DFT results

The point defect F_i^{0} in tetragonal F5PdRb2 in #123 (32-site supercell) was studied in DFT-r2SCAN, where its greatest distance moved by any host atom equals 0.316 Å. Within PET-OMAD-S (machine-learned potential), Zn2GeSe4 in I-42d is found to have a c44 of 31.68 GPa, a frequency of the highest optical mode at Γ in the computed cell of 283.4 1/cm and an isotropic Poisson ratio (VRH) of 0.285. The point defect Ag_Pt in hexagonal PdPtSn in #189 (1 of 9 replaced) was studied in OFR2, where its DOS within ~0.4 eV of E_F equals 0.251 states/eV per atom. Within DFT-r2SCAN, the (100) surface of tetragonal Ga4SrY in #119 (film thickness 4.2 Å) is found to have an electron work function of 3.33 eV. The (100) surface of triclinic As2Ni8Sn in #2 (film thickness 8.2 Å) was studied in PET-OMat-S (machine-learned potential), where its surface energy equals 1.26 J/m^2. Within AM05, the point defect H_i^{0} in cubic PdV2 in #227 (24-site supercell) is found to have a DOS within ~0.4 eV of E_F of 0.936 states/eV per atom. Within SevenNet-0 (machine-learned potential), Mn2Ni12InGa in I4/mmm is found to have a ΔH_f of -0.11 eV atom⁻¹. A two-dimensional crystal of monoclinic CoC4N2H8O4 in #12 (1-layer) was studied in r2SCAN+D3(BJ), where its valence band maximum below the vacuum level equals 4.84 eV. A neutral Al vacancy (site 3 of 4) in Al6As5Sb in Pmm2 (72-atom cell, from the pure elements) was studied in DFT-r2SCAN (remark: doubtful), where its formation enthalpy equals 4.42 eV. Within DFT-HSE06, the point defect Sr_Rb in triclinic CN5O2Rb in #1 (1 of 4 replaced) (remark: doubtful: it includes the strain energy of another functional's geometry) is found to have a substitutional energy of -1.89 eV. Within r2SCAN+SOC, the (100) surface of tetragonal SnTa8 in #139 (film thickness 9.8 Å) is found to have a DOS within ~0.2 eV of E_F of 1.041 states/eV per atom. Within DFT (LDA), the (111) surface of L12 GaPu3 (film thickness 10.3 Å) (remark: not the ground state) is found to have a DOS within ~0.2 eV of E_F of 3.683 states/eV per atom and a spin polarisation in the vicinity of the Fermi level of 70.03 %. Al substituting for In in Y6FeIn2 in P-62m (1 in 6) was studied in r2SCAN+rVV10, where its DOS within ~0.4 eV of E_F equals 0.823 states/eV per atom, its spin polarisation in the vicinity of the Fermi level equals 24.73 %, its total spin magnetic moment of the cell equals 4.035 μ_B and its maximum local spin moment equals 2.647 μ_B. Within rev-vdW-DF2, the (110) surface of tetragonal CrRh8 in #139 (film thickness 11.3 Å) is found to have a DOS within ~0.2 eV of E_F of 1.270 states/eV per atom. The point defect Sb_Ga (site 1 of 2) in monoclinic AlGaInP3 in #6 (1 of 4 replaced) was studied in DFT-HSE06, where its calculated maximum gap around the Fermi energy equals 0.307 eV. Within DFT-PBEsol, the point defect Cd_In in tetragonal Al4Au3Ca2In in #115 (1 of 4 replaced) is found to have a substitutional energy of 0.12 eV. A (110) film of ScSbSe (about 11 Å thick (on the ordered crystal's own axes)) was studied in DFT (LDA), where its electron work function equals 3.99 eV. Within DFT-r2SCAN, the point defect Ga_Au in orthorhombic AuBa5Rh2 in #69 (1 of 4 replaced) is found to have a lattice parameter a of 11.89 Å, a b of 11.86 Å, a c-axis lattice parameter of 15.63 Å, an average nearest-neighbor distance at the 10-coordinate dopant site of 3.671 Å and a change in average atomic volume of 0.555 %. zinc-blende SZn in #216 was studied in DFT (LDA), where its longitudinal sound velocity v_l (polycrystalline) equals 5.554 km s⁻¹, its transverse acoustic velocity v_T in polycrystalline form equals 2.873 km s⁻¹ and its θ_D from elastic constants equals 359.1 K. Experimentally, it has a longitudinal speed of sound of 5.51 km/s (β), a transverse speed of sound of 2.78 km/s (from the shear modulus and density) and a Debye temperature of 315 K (cubic, 300 K). Within HISS, tetragonal Al4BaZn3 in #123 (remark: doubtful) is found to have a DOS within ~0.4 eV of E_F of 0.268 states/eV per atom. C substituting for Sn in α-Sn in Fd-3m (1 in 32) was studied in vdW-DF3-opt1 (remark: doubtful: it includes the strain energy of another functional's geometry), where its substitutional energy equals 2.87 eV. monoclinic Co12GaSi6Zr2 in #6 (two dopants in close proximity) was studied in DFT-r2SCAN, where its E_int of the pair (< 0 for attraction) equals 0.521 eV. Within SOGGA, the point defect Ag_Cu^{0} (site 3 of 3) in monoclinic Ag2Cu3NiSn2 in #6 (32-atom host supercell, chemical potentials taken from the elemental phases) (remark: doubtful: it includes the strain energy of another functional's geometry) is found to have a formation enthalpy of -0.10 eV. tetragonal RuVW in #129 was studied in PET-OMat-S (machine-learned potential), where its VRH shear modulus G equals 93.38 GPa, its Hill-averaged Young's modulus equals 248.0 GPa, its c11 equals 363.9 GPa, its c12 equals 178.1 GPa, its c13 equals 179.4 GPa and its c33 equals 356.9 GPa.